| Compound | Space group | Case | measured | Method | Remark | Result |
|---|---|---|---|---|---|---|
| TaWS4 | - | sheet, -0.75% uniaxial strain in its plane, at right angles to a shortest lattice vector | - | DFT-PBEsol | without LO-TO splitting | highest Γ-point phonon frequency 397 cm^-1 |
| Ag2GaAlTe4 | I-4 | - | - | DFT-PBE | - | enthalpy of formation -0.33 eV atom⁻¹ |
| Cd5HgS2Se4 | P3m1 | - | - | PET-OMat-S (machine-learned potential) | - | elastic stiffness coefficient c44 13.90 GPa; Poisson's ratio (Hill) 0.350; polycrystalline P-wave velocity 3.492 km/s; polycrystalline transverse sound velocity 1.677 km/s; Debye temperature from elastic constants 183.1 K |
| W3NbO8 | P2/m | - | - | DFT-PBE | - | enthalpy of formation -2.00 eV atom⁻¹ |
| rock-salt aluminum antimonide | Fm-3m | - | AlSb (F-43m): volume 28.86 Å³/atom (diffraction) | DFT (r2SCAN) | - | cell volume per atom 23.5 Å^3/atom |
| aluminum arsenate | I-4 | same cell size and shape as AlPO4 | - | DFT-PBEsol | without LO-TO splitting | highest Γ-point phonon frequency 939 cm^-1 |
| ordered Ta0.5Nb0.5C | Cm | - | - | DFT-PBE | - | average of the 6 shortest interatomic distances from the C site 2.241 Å |
| Sb3InSe2Te4 | - | sheet, +0.75% uniaxial strain in its plane, at right angles to a shortest lattice vector | - | DFT-PBE | - | strain energy 0.244 meV atom⁻¹; uniaxial stress (tension positive) 0.347 N/m |
| WVS4 | - | two-dimensional crystal, -3% in-plane biaxial strain | - | DFT (r2SCAN) | - | mean density of states in a window of roughly ±0.2 eV centred on E_F 0.506 states/eV per atom |
| GeSi5 | P3m1 | +2% biaxial strain in the (0001) plane | - | Tersoff (force field) | - | strain energy 10.40 meV atom⁻¹; mean in-plane normal stress in the tension-positive convention 3.964 GPa |
| InAl2Sb3 | P1 | +4.5% axial strain in the [001] direction | - | DFT (r2SCAN) | - | cell volume per atom 32.0 Å^3/atom |
| GeSi7 | Pm | -2.4% uniaxial strain along [001] | - | PET-MAD-S 1.6 (machine-learned potential) | - | cell volume per atom 20.2 Å^3/atom |